HSE06 hybrid DFT run on cubic indium nitride finished: calculated smallest direct gap = 0.336 eV [measured: band gap 0.61 eV (zincblende, direct)]
DFT-LDA run on WSeTe (P6₃mc, No. 186), (0001) biaxial strain, ε = -0.75% finished: calculated smallest direct gap = 1.361 eV
HSE06@PBE run on CdZnS2 (P3m1) finished: calculated smallest direct gap = 2.322 eV
HSE06@PBE run on InAl2P3 (Cmc21), -2.25% biaxial strain in the (001) plane finished: calculated smallest direct gap = 2.820 eV
HSE06@PBE run on Ga₂Al₂GeO₈ (Cm, No. 8), ε_[001] = +2%, uniaxial finished: calculated smallest direct gap = 4.784 eV
DFT-LDA run on LuYAl2O6 (P4/mmm), on the lattice of LaYAl2O6 finished: calculated smallest direct gap = 3.499 eV
GGA-PBEsol run on gallium telluride (GaTe), 2D form finished: calculated smallest direct gap = 1.954 eV
GW (G0W0@PBE) run on titanium trisulfide (TiS₃) (P2₁/m, No. 11) (remark: doubtful: the step to a band edge, which was taken from another method's bands, may not hold here) finished: calculated smallest direct gap = 0.955 eV [measured: optical gap 1.0 eV (rounded literature value)]
DFT-LDA run on Zn₂SeTe (R3m, No. 160) finished: calculated smallest direct gap = 0.345 eV [measured: ZnSe0.5Te0.5 (alloy, F-43m): band gap 2.3 eV]
HSE06@PBE run on Ga₂SeS (P6̄m2, No. 187), (0001) biaxial strain, ε = -1.2% finished: calculated smallest direct gap = 2.324 eV
r2SCAN meta-GGA run on MgSnS₂, 2D form finished: calculated smallest direct gap = 2.151 eV
GGA-PBE run on gallium niobate (GaNbO₄) (I4̄m2, No. 119) finished: calculated smallest direct gap = 1.901 eV